HSE06 gives ZrSnO4 (Cmmm) (at 8 GPa) (remark: without LO-TO splitting) an ω_max(Γ) of 818 cm^-1. AM05 gives Ag3AsSe4 (P-43m) (remark: without LO-TO splitting) an ω_max(Γ) of 215 cm^-1. PET-OMat-S (machine-learned potential) predicts that Pb2SnSSe2 (P-3m1) (remark: without LO-TO splitting) has an ω_max(Γ) of 189 cm^-1. PBEsol gives Ti2MoNi (P4/mmm) (remark: without LO-TO splitting) an ω_max(Γ) of 309 cm^-1. MACE-MPA-0 (machine-learned potential) predicts that Ba2YZrO6 (C2/m) (+1.2% biaxial strain in the (001) plane) (remark: without LO-TO splitting) has an ω_max(Γ) of 655 cm^-1. PBEsol predicts that Ir2In2B (Immm) (at 1.5 GPa) (remark: without LO-TO splitting) has an ω_max(Γ) of 634 cm^-1. CHGNet 0.3.0 (machine-learned potential) predicts that SrAg5 (P6/mmm) (-1.5% biaxial strain in the (11-20) plane) (remark: without LO-TO splitting) has an ω_max(Γ) of 173 cm^-1. Measurements on Gd2O3 (Ia-3) find a highest zone-centre phonon of 569 cm⁻¹ (powder, Raman). r2SCAN predicts that hexagonal Gd2O3 (P-3m1) (remark: without LO-TO splitting) has an ω_max(Γ) of 475 cm^-1. MACE-MPA-0 (machine-learned potential) gives MoPt3 (R-3m) (remark: without LO-TO splitting) an ω_max(Γ) of 193 cm^-1. r2SCAN predicts that Sc4N2O3 (C2/m) (remark: without LO-TO splitting) has an ω_max(Γ) of 774 cm^-1. optB88-vdW predicts that Hf3Te5Se (R3) (remark: without LO-TO splitting) has an ω_max(Γ) of 187 cm^-1. SevenNet-l3i5+D3(BJ) (machine-learned potential) gives Cs2MgH4 (I4/mmm) (-0.8% uniaxial strain along [100]) (remark: without LO-TO splitting) an ω_max(Γ) of 1039 cm^-1. PBEsol gives Zn6S5Te (Cm) (remark: without LO-TO splitting) an ω_max(Γ) of 336 cm^-1. rVV10+SOC predicts that MgTlSbCl6 (P312) (remark: doubtful: it relaxed to a cell whose proportions differ from the given one's by over 8%; without LO-TO splitting) has an ω_max(Γ) of 267 cm^-1. r2SCAN predicts that YGaCO (R-3m) (remark: without LO-TO splitting) has an ω_max(Γ) of 666 cm^-1. PBEsol predicts that Ga2AlBP4 (P3m1) (+3% biaxial strain in the (10-10) plane) (remark: without LO-TO splitting) has an ω_max(Γ) of 652 cm^-1.